r2SCAN+D4 run on diindium pentatelluride (C2/m, no. 12) finished: calculated bandgap = 0.91 eV
DFT (LDA) run on Ag1 W1(1 0 0) slab (Cmme, no. 67), slab thickness = 6.3 Å finished: calculated bandgap = 0.00 eV
HISS+SOC run on Pt1 Se8 Sn2 Ta1 (Pm, no. 6) finished: calculated bandgap = 0.00 eV
DFT-r2SCAN run on Ba2CuZn (P63/mmc), (10-10) surface, 11.6 Å film finished: calculated bandgap = 0.00 eV
HSE12s run on TaTcIrAl (F-43m), (110) surface, 13.1 Å film finished: calculated bandgap = 0.00 eV
r2SCAN+SOC run on Heusler YAu2In(1 1 0) slab, slab thickness = 9.7 Å finished: calculated bandgap = 0.00 eV
HISS run on Cd5 Se3 Te2 (R3m, no. 160) finished: calculated bandgap = 1.30 eV [measured: CdSe0.6Te0.4 (hexagonal, P63mc): band gap 1.55 eV (film, optical absorption)]
DFT-HSE06 run on LaTa2Ru3 (P4/mmm), (110) surface, 8.9 Å film finished: calculated bandgap = 0.00 eV